Calculated properties

Formula  Space group  Case  Theory  Remark  Result  experiment
AlCaSb  I4/mmm, #139  -  DFT (LDA)  -  E_form -0.57 eV/atom  -
TaMg2N3  Cmc21, #36  -  PET-OMAD-S (machine-learned potential)  -  cell volume per atom 13.2 Å3/atom  -
TaNbIn  I4mm  -  DFT-PBEsol  -  ρ0λ within the basal plane 9.457 10⁻¹⁶ Ω m²; (ρλ)_c 37.71 10⁻¹⁶ Ω m²; Poisson's ratio (Hill) 0.285; aggregate compressional wave velocity VP 4.700 km/s; polycrystalline transverse sound velocity 2.579 km/s; Debye characteristic temperature from elastic data 321.9 K  -
Y4SrBaO8  F-43m, #216  -  GAM  -  incompressibility 101 GPa  -
BaSiP2O8  C2/m, #12  at 6 GPa  evGW@r2SCAN  -  theoretical direct gap Eg,dir 9.171 eV  -
AlIn5As2Sb4  P3m1, #156  biaxial ε∥ = +2%, (0001) plane  DFT-PBEsol  -  lowest zone-centre optic mode frequency (negative when imaginary) 23.67 cm^-1  -
PdCu2In  P4/mmm  -  DFT-r2SCAN  without LO-TO splitting  highest phonon wavenumber at q = 0 (without LO–TO splitting) 206 cm^-1  -
B20 NiSi  -  biaxial ε∥ = -3%, (001) plane  MACE-MPA-0 (machine-learned potential)  -  cell volume per atom 11.0 Å3/atom  unstrained NiSi (Pnma): volume = 12.10 Å³/atom (diffraction)
ZrMgF6  C2/m, #12  -  DFT-HSE06  -  theoretical direct gap Eg,dir 9.152 eV  -
Al2La6CO  Fm-3m, #225  -  PET-OMAD-S (machine-learned potential)  -  Debye characteristic temperature from elastic data 240.8 K  -
Y3Ir2Au  P4/mmm  -  DFT (LDA)  -  E_form -0.85 eV/atom  -
HfBaAs2O8  P-3, #147  -  MACE-MPA-0+D3(BJ) (machine-learned potential)  -  C44 29.03 GPa; Poisson's ratio (Hill) 0.230; aggregate compressional wave velocity VP 3.658 km/s; polycrystalline transverse sound velocity 2.167 km/s; Debye characteristic temperature from elastic data 286.4 K  -